First-principles data

1. YAlO$_{3}$ perovskite, (001) plane strained biaxially by +1%: HSE06+BSE refractive index at 589 nm including excitonic effects 2.026; vs lab value: unstrained YAlO3 (Pnma): refractive index 1.938 (at 589 nm)
2. tetragonal Pb$_{2}$Sn$_{2}$SSe$_{3}$ in No. 99: r2SCAN meta-GGA enthalpy of formation -0.54 eV/atom
3. hexagonal magnesium molybdenum nitride (MgMoN$_{2}$) in No. 187: rSCAN density of states N(E) averaged over approximately E$_{F}$ ± 0.4 eV 0.371 states/eV per atom
4. orthorhombic LaSeCl in No. 62: MN12-SX theoretical bandgap energy 2.20 eV
5. ZrTiSe3Te in Cm, at 4.5 GPa: TM density of states N(E) averaged over approximately E$_{F}$ ± 0.2 eV 0.231 states/eV per atom
6. LiAlO2 in P63/mmc: DFT (PBEsol) electron effective mass 0.46 m_e
7. tetragonal Ta-Rh-Al compound TaRh$_{2}$Al in No. 123, -3% strain along [110], no Poisson relaxation: optB88-vdW density of states N(E) averaged over approximately E$_{F}$ ± 0.2 eV 0.484 states/eV per atom, average band velocity magnitude at E$_{F}$ 6.187 10⁵ m/s
8. orthorhombic Mn-Fe-Ga compound Mn$_{14}$FeGa in No. 38: DFT (PBEsol) (remark: doubtful) total magnetic moment per atom 0.10 Bohr magnetons per atom
9. triclinic C$_{4}$H$_{5}$N$_{3}$O$_{5}$ in No. 2, under 1 GPa: HSE06+D3(BJ) (remark: doubtful) direction-averaged hole mass m$_{h}$ (harmonic mean) 2.912 m_e
10. tetragonal CSe$_{2}$ in No. 136, [110], [001] shear strain component = +2.25%: HSE06+D3 theoretical lowest direct bandgap 3.259 eV, strain-induced change in total energy -0.093 meV atom⁻¹, τ$_{shear}$ 0.026 GPa
11. tetragonal Mn-Co-Al compound Mn$_{4}$CoAl$_{5}$ in No. 123, (001) plane strained biaxially by +1%: WC total magnetic moment per atom 0.93 Bohr magnetons per atom
12. orthorhombic Fe-Co-Ni compound Fe$_{6}$Co$_{5}$Ni in No. 71: MACE-MPA-0 (machine-learned potential) (remark: without LO-TO splitting) highest Γ-point phonon frequency 255 cm-1
13. rhombohedral Mg$_{3}$ZnSTe$_{3}$ in No. 160: PET-OMat-S (machine-learned potential) (remark: without LO-TO splitting) highest Γ-point phonon frequency 348 cm-1
14. trigonal nickel sulfide (NiS$_{2}$) in No. 164: DFT-LDA (remark: doubtful: it relaxed to a cell whose proportions differ from the given one's by over 8%) enthalpy of formation -0.49 eV/atom; vs lab value: NiS2 (Pa-3): formation enthalpy -130 kJ/mol
15. orthorhombic Se in No. 20, under uniaxial strain of +1% in the [100] direction: PET-OMat-S+D3(BJ) (machine-learned potential) (remark: doubtful: it relaxed to a cell whose proportions differ from the given one's by over 8%) cell volume per atom 27.7 Å^3/atom; vs lab value: unstrained Se (P21/c): volume 29.25 Å³/atom (150 K, diffraction)
16. trigonal HfZrS$_{3}$Te in No. 156: r²SCAN+rVV10 ρ 5.516 g/cc, mean nearest-neighbour (NN) spacing 2.608 Å, a 3.719 Å, c-axis length 12.41 Å, Zr-site bond length averaged over the 3 nearest neighbours 2.534 Å
17. tetragonal Hf-Zn-Al compound Hf$_{5}$Zn$_{2}$Al in No. 139: HSE06 hybrid DFT lowest optical phonon frequency at Γ (imaginary shown as negative) 80.91 cm-1
18. hexagonal GeSb4Te7 in P-3m1, +6.75% shear strain between [11-20] and [1-100]: r²SCAN+rVV10 strain-induced change in total energy 14.09 meV atom⁻¹, τ$_{shear}$ 2.083 GPa
19. monoclinic manganese rhodium chloride (MnRhCl$_{6}$) in No. 5, collinear up-up-down state: DFT (PBEsol) max. atomic spin moment m$_{s}$ 3.610 μ_B, relative total energy (ferromagnetic start = 0) 0.407 meV per Mn atom
20. tetragonal KCu$_{2}$PO$_{4}$ in No. 121: MACE-MPA-0 (machine-learned potential) cell volume per atom 12.6 Å^3/atom
21. tetragonal Ti-V-Co compound Ti$_{3}$VCo$_{4}$ in No. 123: r2SCAN meta-GGA (remark: doubtful: it includes the strain energy of another functional's geometry) enthalpy of formation -0.35 eV/atom
22. monoclinic cobalt chromium selenide (CoCr$_{2}$Se$_{4}$) in No. 12, (001) plane strained biaxially by +1.5%: OFR2 total magnetic moment per atom 1.00 Bohr magnetons per atom
23. monoclinic TiZr$_{2}$S$_{5}$Se in No. 8, (001) plane strained biaxially by -1.5%: r²SCAN+D3(BJ) maximum first-shell bond length around sulfur 2.574 Å, out-of-plane strain normal to (001) 1.017 %
24. monoclinic TlAsH$_{4}$ in No. 5: DFT (PBEsol) (remark: without LO-TO splitting) highest Γ-point phonon frequency 1961 cm-1
25. C10H4Br4N2 in Cc: r²SCAN+D3(BJ) a 8.075 Å, b-axis lattice constant 20.41 Å, c-axis length 8.269 Å, ρ 2.580 g/cc, mean nearest-neighbour (NN) spacing 1.348 Å, ∠(a, c) of the conventional cell 117.0 °; vs lab value: a = 8.111, b = 20.376, c = 8.266 Å (110 K, X-ray diffraction, on the paper's own axes)
26. trigonal Au-In-Bi compound Au$_{3}$InBi in No. 156, (0001) plane strained biaxially by +3%: LAK density of states N(E) averaged over approximately E$_{F}$ ± 0.2 eV 0.322 states/eV per atom
27. tetragonal cesium lead iodide (CsPbI$_{3}$) in No. 127: DFT (PBEsol) G$_{H}$ 6.35 GPa, VRH-averaged elastic modulus E 16.97 GPa, ΔE relative to Pnma 26.51 meV atom⁻¹, isotropic Poisson ratio (VRH) 0.336, longitudinal sound velocity v$_{l}$ (polycrystalline) 2.250 km/s
28. tetragonal sodium indium selenide (NaInSe$_{2}$) in No. 122, in the NaInS$_{2}$ lattice: r2SCAN meta-GGA mean nearest-neighbour (NN) spacing 2.574 Å, Se-site bond length averaged over the 4 nearest neighbours 2.615 Å
29. tetragonal ZrGe$_{5}$N$_{8}$ in No. 82: DFT (PBEsol) enthalpy of formation -0.31 eV/atom
30. triclinic C$_{3}$S$_{8}$ in No. 2: r²SCAN+D3(BJ) cell volume per atom 20.5 Å^3/atom; vs lab value: volume 20.98 Å³/atom (diffraction)
31. trigonal Pb$_{4}$Cd$_{4}$S$_{7}$Se in No. 156: r2SCAN meta-GGA a 4.246 Å, c-axis length 31.11 Å, ρ 5.408 g/cc, mean nearest-neighbour (NN) spacing 2.654 Å
32. Co2GaGe in Fm-3m: WC density of states N(E) averaged over approximately E$_{F}$ ± 0.2 eV 0.404 states/eV per atom, average band velocity magnitude at E$_{F}$ 4.655 10⁵ m/s, spin polarization P close to the Fermi level 31.23 %, max. atomic spin moment m$_{s}$ 0.604 μ_B, magneto-crystalline anisotropy energy per atom (positive values indicate an easy axis) 0.000 meV atom⁻¹, magnetocrystalline anisotropy constant K (K > 0 for an easy axis) 0.000 MJ/m³